Simulation summary

With r²SCAN+D3(BJ), we obtain for CuAs2O6 (space group P-1) (-0.8% uniaxial strain along [010]) a net magnetization of 0.11 Bohr magnetons per atom.

Calculations on orthorhombic NpBi<sub>2</sub> (space group Cmce) with DFT-HSE06 yield a calculated band gap of 0.00 eV.

With OFR2, we obtain for Pt2Pd2Co5 (space group C2/m) an electronic density of states near the Fermi level (within about 0.2 eV) of 0.908 states/eV per atom, a spin polarisation of the electronic states near the Fermi level of -66.03 % and a largest on-site spin moment of 1.897 μB.

With PBEsol+DMFT, we obtain for Co2PdFe4 (space group I4mm) (-1.6% biaxial strain in the (110) plane) a maximum dynamically screened moment of a d shell in the paramagnetic state of 2.443 μB and a highest instantaneous on-site magnetic moment of the d electrons of 2.707 μB.

With DFT-r2SCAN, we obtain for monoclinic Ag<sub>2</sub>CdGeS<sub>3</sub>Se (space group Cm) a volume per atom of 23.8 Å³/atom.

Calculations on WN (space group P63mc) with SCAN yield an electronic density of states near the Fermi level (within about 0.2 eV) of 0.671 states/eV per atom and a ⟨v<sub>F</sub>⟩ of 4.086 10⁵ m/s.

Calculations on tetragonal TaRuCo<sub>2</sub> (space group I4/mmm) (+1.6% (001) biaxial strain, out-of-plane dimension fixed) with DFT-r2SCAN yield a nearest-neighbor distance averaged over all atoms of 2.642 Å, a shortest bond length from Ru to its first coordination sphere of 2.642 Å and a longest Ru–neighbour distance in the first coordination sphere of 2.663 Å.

Calculations on GeH2F2 (space group C2/m) with HSE06+BSE yield a binding energy E<sub>b</sub> of the lowest-energy direct exciton of 1.196 eV, a photon energy of the first optically allowed exciton resonance of 3.794 eV and a BSE refractive index at 589 nm of 1.863.

Calculations on tetragonal Ti<sub>4</sub>RhCo<sub>3</sub> (space group P4/mmm) (in the Sc<sub>4</sub>RhCo<sub>3</sub> lattice) with PBEsol+SOC yield a net magnetization of 0.41 Bohr magnetons per atom.

Calculations on tetragonal SrCuSeF (space group P4/nmm) with r²SCAN+D3(BJ) yield a calculated direct gap E<sub>g</sub>,dir of 1.816 eV. In experiments on SrCuSeF (P4/nmm), the band gap is 2.8 eV (film, UV-vis-NIR optical transmission).

Calculations on monoclinic Sr<sub>2</sub>RuCoO<sub>6</sub> (space group C2/m) with MVS yield an electronic density of states near the Fermi level (within about 0.2 eV) of 1.073 states/eV per atom.

With rev-vdW-DF2, we obtain for tetragonal Cd<sub>5</sub>Sn<sub>3</sub> (space group P4/mmm) an electronic density of states near the Fermi level (within about 0.2 eV) of 0.394 states/eV per atom.

Calculations on hexagonal CaRh<sub>3</sub>Ge<sub>2</sub> (space group P6/mmm) with DFT-HSE06 (remark: without LO-TO splitting) yield a highest-frequency Γ mode without LO–TO splitting of 285 cm^-1.

With DFT-r2SCAN, we obtain for Ba2SrCu3As3 (space group R32) (+1% uniaxial strain along [11-20]) a volume per atom of 24.3 Å³/atom.

With DFT-PBEsol, we obtain for monoclinic Sr<sub>2</sub>RuFeSe<sub>6</sub> (space group C2/m) (remark: not the ground state) an average Se-site bond length (2 nearest neighbors) of 2.509 Å.

With DFT-r2SCAN, we obtain for orthorhombic V<sub>2</sub>ZrTaW<sub>4</sub>Si<sub>4</sub> (space group Amm2) a Debye temperature Θ<sub>D</sub> from the average sound velocity of 441.0 K.

With DFT-r2SCAN, we obtain for In3AlP2Sb2 (space group P3m1) a spectral reflectance at 589 nm of 35.74 %, a 589 nm refractive index of 3.920, a 193 nm refractive index of 1.128 and a k (193 nm) of 2.350.

With rVV10, we obtain for triclinic C<sub>14</sub>H<sub>22</sub>CuN<sub>4</sub> (space group P-1) (external pressure of 0.5 GPa) (remark: doubtful: the cell isn't fully relaxed) a hole effective mass (harmonic mean over directions) of 6.314 m0 and a largest on-site spin moment of 0.550 μB.

Calculations on PdAu2F5 (space group C2/m) (+2% uniaxial strain along [100]) with rev-vdW-DF2 (remark: doubtful) yield an electronic density of states near the Fermi level (within about 0.2 eV) of 0.430 states/eV per atom.

Calculations on ε-Ag3Sn (space group Pmmn) (+1% biaxial strain in the (100) plane) with PET-OMat-S (machine-learned potential) yield a volume per atom of 19.6 Å³/atom. In experiments on unstrained Ag3Sn (Pmmn), the volume is 18.49 Å³/atom (diffraction).

With DFT (LDA), we obtain for orthorhombic ZrSnTe<sub>10</sub> (space group Amm2) an electronic density of states near the Fermi level (within about 0.4 eV) of 0.419 states/eV per atom.

Calculations on rhombohedral CaBi<sub>2</sub>NbO<sub>6</sub> (space group R3) with SevenNet-0 (machine-learned potential) (remark: doubtful: it relaxed to a cell whose proportions differ from the given one's by over 8%) yield a formation energy from the elements of -2.01 eV per atom.

With HSE12s, we obtain for orthorhombic Pd<sub>2</sub>CoNi<sub>4</sub> (space group Imm2) a calculated band gap of 0.00 eV.

Calculations on CaZrSeO6 (space group P312) with DD-r²SCANH yield a calculated direct gap E<sub>g</sub>,dir of 4.959 eV.

With DFT-PBEsol, we obtain for tetragonal Cs<sub>2</sub>CrOBr<sub>5</sub> (space group I4mm) a formation energy from the elements of -1.42 eV per atom.

With optB88-vdW, we obtain for AlAsSiS (space group P3m1) (+1% biaxial strain in the (0001) plane, other dimensions held) a hole effective mass (harmonic mean over directions) of 0.538 m0.

With DFT-HSE06, we obtain for monoclinic RbCrS<sub>2</sub> (space group C2/c) (remark: doubtful: it relaxed to a cell whose proportions differ from the given one's by over 8%) a formation energy from the elements of -1.02 eV per atom.

With DFT-PBEsol, we obtain for Pt6CdAl (space group P4/mmm) (on the lattice of Pt6InAl) a second-order elastic constant C<sub>33</sub> of 299.6 GPa, a second-order elastic constant C<sub>44</sub> of 100.8 GPa, a Poisson's ratio (Voigt–Reuss–Hill average) of 0.354, a polycrystalline longitudinal sound velocity of 4.307 km s⁻¹, a transverse acoustic velocity v<sub>T</sub> in polycrystalline form of 2.050 km s⁻¹ and a Debye temperature Θ<sub>D</sub> from the average sound velocity of 276.9 K.

Calculations on monoclinic MgAgAlSe<sub>3</sub> (space group Cm) (uniaxial strain ∥ [010]: -1%) with DFT-HSE06 yield a volume per atom of 25.2 Å³/atom.

With DFT-r2SCAN, we obtain for orthorhombic Sc<sub>4</sub>MnRu (space group Pmmn) a formation energy from the elements of -0.25 eV per atom.

Calculations on rhombohedral LaFCl<sub>2</sub> (space group R3m) with HSE06+D3 (remark: doubtful: two programs disagree under rev-vdW-DF2) yield a calculated direct gap E<sub>g</sub>,dir of 6.198 eV.

Calculations on tetragonal ordered In<sub>0.5</sub>Al<sub>0.5</sub>BN<sub>2</sub> (space group I-42m) with DFT-PBEsol yield a second-order elastic constant C<sub>33</sub> of 454.7 GPa, a second-order elastic constant C<sub>44</sub> of 158.4 GPa, a Poisson's ratio (Voigt–Reuss–Hill average) of 0.254, a hardness (Vickers, empirical estimate) of 21.43 GPa, a polycrystalline longitudinal sound velocity of 9.207 km s⁻¹ and a transverse acoustic velocity v<sub>T</sub> in polycrystalline form of 5.286 km s⁻¹.